Crystal & Symmetry & measured & Theory & Cell volume per atom [Å³ per atom] \\
\hline
MgSb2O6 & C2/m & MgSb2O6 (P42/mnm): volume 10.97 Å³/atom (diffraction) & r2SCAN & 12.3 \\